DFT results

Crystal  Space group  Case  Functional  Remark  Result  expt.
tetragonal Pd2AgSb (palladium silver antimonide)  P4/mmm  -  BLYP  -  volume 19.1 Å³ per atom  -
tetragonal CrFe5Si2 (chromium iron silicide)  I4/mmm  -  PET-OMat-S (machine-learned potential)  -  lowest optical phonon at the zone centre (negative if imaginary) 200.8 cm⁻¹  -
Ag2In4BiSbTe4  C222  -  r2SCAN  -  lattice constant a 6.535 Å; lattice constant b 19.70 Å; lattice constant c 6.536 Å; density 5.985 g/cm³; mean distance to the nearest neighbour 2.816 Å  -
orthorhombic TiRu3Al5 intermetallic  Imm2  -  SevenNet-l3i5 (machine-learned potential)  -  lowest optical phonon at the zone centre (negative if imaginary) 64.91 cm⁻¹  -
α-quartz GeO2  P3121  -  PBEsol  doubtful  hole mass (harmonic mean over directions) 5.269 m_e  -
rhombohedral In6AlSb7 (indium aluminum antimonide)  R3m  -  PET-OMAD-S (machine-learned potential)  -  volume 33.8 Å³ per atom  -
rhombohedral BaCaPCl  R3m  -  LDA  doubtful: it includes the strain energy of another functional's geometry  formation energy -1.74 eV per atom  -
rhombohedral Hg3SnZnTe5 (mercury tin zinc telluride)  R3m  -  PET-OMat-S (machine-learned potential)  without LO-TO splitting  highest zone-center phonon frequency 134 cm⁻¹  -
hexagonal MgZrSe2 (magnesium zirconium selenide)  P63/mmc  -  SOGGA11  -  elastic constant C33 159.5 GPa; elastic constant C44 59.75 GPa; Poisson's ratio (Hill average) 0.261; longitudinal speed of sound in a polycrystal 5.225 km/s; transverse speed of sound in a polycrystal 2.974 km/s; elastic Debye temperature 361.1 K  -
tetragonal Ta8Ru3Cu5 intermetallic  P4mm  -  MACE-MPA-0 (machine-learned potential)  -  lowest optical phonon at the zone centre (negative if imaginary) 36.29 cm⁻¹  -
CrBrI2  Amm2  -  rev-vdW-DF2+U  not the ground state  calculated band gap 0.67 eV  -
ZrSnSe4 (zirconium tin selenide)  -  two-dimensional (2D) nanosheet, +1% biaxial strain in its plane  r2SCAN  -  energy relative to the unstrained cell 1.795 meV/atom; mean in-plane stress, positive in tension 0.727 N/m  -
tetragonal USnO4 (uranium tin oxide)  I41/amd  -  PBEsol+SOC  -  calculated band gap 0.21 eV  -
orthorhombic Ca4Zr4O11 (calcium zirconium oxide)  Amm2  on the lattice of Sr4Zr4O11  HSE06  -  calculated smallest direct gap 1.294 eV  -
trigonal Mg3Cd3SSe5  P3m1  -  PBEsol  -  volume 26.6 Å³ per atom  -
monoclinic RbNa2Tl3I6 (rubidium sodium thallium iodide)  C2/m  -  HSE06  -  calculated smallest direct gap 3.579 eV; hole mass (harmonic mean over directions) 0.809 m_e  -
orthorhombic Sc4BiS3 (scandium bismuth sulfide)  Pmmm  -  MACE-MPA-0 (machine-learned potential)  -  volume 20.2 Å³ per atom  -
tetragonal Fe4Pd3 intermetallic  I4/mmm  -  PBEsol  -  volume 13.0 Å³ per atom  -
trigonal Co4Pd3Ni3 intermetallic  P3m1  +2% uniaxial strain along [11-20]  HSE06  -  density of states within about 0.2 eV of the Fermi level 0.298 states/eV per atom; spin polarisation near the Fermi level -24.35 %; largest spin moment on one atom 2.279 μB  -
tetragonal V4CrMn intermetallic  P4/mmm  +1.2% biaxial strain in the (100) plane  LDA  -  density of states within about 0.2 eV of the Fermi level 0.799 states/eV per atom; energy relative to the unstrained cell 4.415 meV/atom; mean in-plane stress, positive in tension 5.258 GPa  -
trigonal Ge3SeTe2  P3m1  -  LDA  -  calculated smallest direct gap 0.398 eV  -
monoclinic Te3Se4  C2/m  at 6 GPa  r2SCAN+D4  -  density of states within about 0.2 eV of the Fermi level 0.349 states/eV per atom  -
elpasolite Cs2NaScCl6  -  -1% biaxial strain in the (001) plane  HSE06  -  density 3.091 g/cm³; mean distance to the nearest neighbour 2.761 Å; shortest distance from Sc to its first shell of neighbours 2.485 Å; longest distance from Sc to its first shell of neighbours 2.498 Å; strain normal to the (001) plane 0.614 %  -
triclinic C22H18O2  P-1  at 0.5 GPa  rVV10  -  calculated band gap 1.96 eV  -
Hf2WSe3Te3  P3m1  -  HSE06  doubtful: it includes the strain energy of another functional's geometry  formation energy -0.86 eV per atom  -
CdZnSSe  P63mc  -  LDA  -  calculated band gap 0.87 eV  Cd0.5Zn0.5S0.5Se0.5 (wurtzite, P63mc): band gap = 2.43 eV (film, 300 K, optical transmission)
orpiment (As2S3)  -  -2% biaxial strain in the (010) plane  GLLB-SC  -  calculated band gap 2.98 eV  unstrained As2S3 (monoclinic, P21/c): band gap = 2.5 eV
cubic Ba2NiO4 (barium nickel oxide)  Fd-3m  -  PBEsol  -  largest spin moment on one atom 1.960 μB  -
orthorhombic NaLi2AgI4 (sodium lithium silver iodide)  Aem2  -  PET-MAD-S 1.6+D3(BJ) (machine-learned potential)  -  bulk modulus 17 GPa  -
BaSrNb4O12  P2/m  +1.2% biaxial strain in the (100) plane  r2SCAN  doubtful  hole mass (harmonic mean over directions) 1.775 m_e  -
tetragonal Rh4CuAl5 intermetallic  P4/mmm  -2.4% biaxial strain in the (001) plane  SOGGA11  -  energy relative to the unstrained cell 14.94 meV/atom; mean in-plane stress, positive in tension -6.747 GPa  -
tetragonal ordered BeS0.5Se0.5  I-42d  -2% biaxial strain in the (100) plane  PET-OMAD-S (machine-learned potential)  -  energy relative to the unstrained cell 5.777 meV/atom; mean in-plane stress, positive in tension -3.117 GPa  -